Calculated properties

Lu2Cu2S2TeSe (Cm, monoclinic)
functional: HSE06 hybrid DFT
theoretical band gap: 1.72 eV

zinc-blende CdTe (F-43m, cubic), under uniaxial strain of +3% in the [110] direction
functional: HSE06 hybrid DFT
theoretical band gap: 1.41 eV
experiment: unstrained CdTe (zinc blende, F-43m): band gap = 1.5 eV

Fr2AuScBr2Cl4 (I4/mmm, tetragonal)
functional: PBE0
theoretical band gap: 4.20 eV

BaAgAuF6 (C2, monoclinic), +6.75% shear, axes [001] and [010]
functional: r²SCAN+D3(BJ)-ATM
theoretical band gap: 0.70 eV

AuCl (I4_1/amd, tetragonal)
functional: HSE06@PBE
theoretical band gap: 2.36 eV

Zn5S2Se3 (Imm2), -2.4% uniaxial strain along [010]
functional: r²SCAN50
theoretical band gap: 5.29 eV
experiment: ZnS0.4Se0.6 (alloy, F-43m): band gap = 2.83 eV (film, optical transmittance)

CuAl (Pm, monoclinic)
functional: HSE06 hybrid DFT
theoretical band gap: 0.00 eV
experiment: CuAl (C2/m): band gap = 0 eV (metallic, no gap)

SrPbSe2 (R-3m, rhombohedral), cell parameters taken from CaPbSe2
functional: rMGGAC
theoretical band gap: 2.21 eV